{"compound": "monoclinic InGaO3", "space_group": "C2/m", "system": "(100) surface, 12.7 Å film", "expt.": "bulk InGaO3 (β-Ga2O3 type, C2/m): band gap 3.3 eV (approximate)", "method": "PBEsol+D3", "theoretical Eg (direct) [eV]": 1.760}
{"compound": "vacancy-ordered double perovskite cesium hexachlorostannate(IV)", "space_group": "Fm-3m", "system": "neutral interstitial H (H_i), 36 atoms per supercell", "method": "DFT (PBEsol)", "largest host-atom relaxation distance [angstrom]": 0.590}
{"compound": "Al3CoPtIr(110) surface", "space_group": "P4mm", "system": "film 6.1 angstroms in thickness", "method": "DFT (PBEsol)", "density of states within about 0.2 eV of the Fermi energy [states/eV per atom]": 0.732}
{"compound": "ordered Cd0.5Mg0.5S0.5Se0.5(11-20) surface", "space_group": "P3m1", "system": "film 4.2 angstroms in thickness", "method": "MACE-MPA-0 (machine-learned potential)", "surface energy [J/m^2]": 0.30}
{"compound": "ThOS", "space_group": "P4/nmm", "method": "DFT (PBEsol)", "remark": "doubtful", "εs": 24.7}
{"compound": "ordered ZnS0.5Se0.5", "space_group": "R3m", "system": "neutral S monovacancy (VS), 28-atom host supercell, chemical potentials taken from the elemental phases", "method": "DFT (PBEsol)", "E_f [eV]": 3.69}
{"compound": "dizirconium silicide", "space_group": "I4/mcm", "method": "vdW-DF-cx", "density of states within about 0.2 eV of the Fermi energy [states/eV per atom]": 0.531}
{"compound": "CoAuSb4", "space_group": "P2/m", "system": "(110) surface, 12.7 Å film", "method": "DFT (PBE)", "work function [eV]": 4.53}
{"compound": "NbTi3CN3(010) surface", "space_group": "Cm", "system": "film 6.0 angstroms in thickness", "method": "MACE-MPA-0 (machine-learned potential)", "surface energy [J/m^2]": 2.67}
{"compound": "GaIn2AsSb2(010) surface", "space_group": "Imm2", "system": "film 13.5 angstroms in thickness", "method": "PET-OMat-S (machine-learned potential)", "surface energy [J/m^2]": 0.36}
{"compound": "Ti2C", "space_group": "Fd-3m", "system": "(001) surface, 4.3 Å film", "method": "DFT (PBE)", "average nearest-neighbor distance ⟨dNN⟩ [angstrom]": 2.094, "slab thickness d between the centres of the outermost atoms [angstrom]": 2.338, "min. internuclear distance [angstrom]": 2.084}
{"compound": "rock salt zinc monoxide", "space_group": "Fm-3m", "expt.": "ZnO (P63mc): formation enthalpy -83.17 kcal/mol (powder, 298 K, inactive, BET 0.5 m2/g)", "method": "SevenNet-l3i5 (machine-learned potential)", "heat of formation [eV atom⁻¹]": -1.30}
{"compound": "rhombohedral GeSe", "space_group": "R3m", "system": "sheet, 1 layer", "expt.": "GeSe (Pnma): electron affinity 4.27 eV (ionisation energy less the band gap)", "method": "rSCAN", "remark": "doubtful", "electron affinity χ [eV]": 3.77}
{"compound": "ordered In0.5Sc0.5N", "space_group": "P3m1", "system": "Cd-on-Sc substitution (CdSc), 1-in-9 doping, with -1% equibiaxial strain parallel to (0001)", "method": "DFT (PBEsol)", "cell length a [angstrom]": 3.500, "cell length c [angstrom]": 5.577, "⟨dNN⟩ (dopant site, 4-fold coordination) [angstrom]": 2.235, "per-atom volume change ΔV/V0 [%]": 0.829}
{"compound": "Al3CuNi(11-20) surface", "space_group": "P-3m1", "system": "film 6.1 angstroms in thickness", "method": "DFT (PBEsol)", "surface energy [J/m^2]": 1.56}
{"compound": "Au2K2GeSe4", "system": "(010) slab, film thickness ~10 Å, plane indexed on the ordered lattice, Te replacing the outermost Se atoms", "method": "DFT (PBE)", "E_vac − E_VBM [eV]": 5.03}